Calculated properties

## zircon-type yttrium arsenate (space group I41/amd)
DFT-HSE06 results
computed bandgap energy: 6.19 eV

## sodium metaphosphate (space group P-1)
r²SCAN0 results
computed bandgap energy: 8.49 eV

## CrNbO6Ti (space group Pc)
r²SCAN+U+rVV10 results
computed bandgap energy: 2.13 eV

## Sr2ZnTeO6 (space group I4/m)
DFT-HSE06 results
computed bandgap energy: 3.46 eV
experiment: Sr2ZnTeO6 (C2/m): band gap 4.14 eV (powder, 298 K, diffuse reflectance)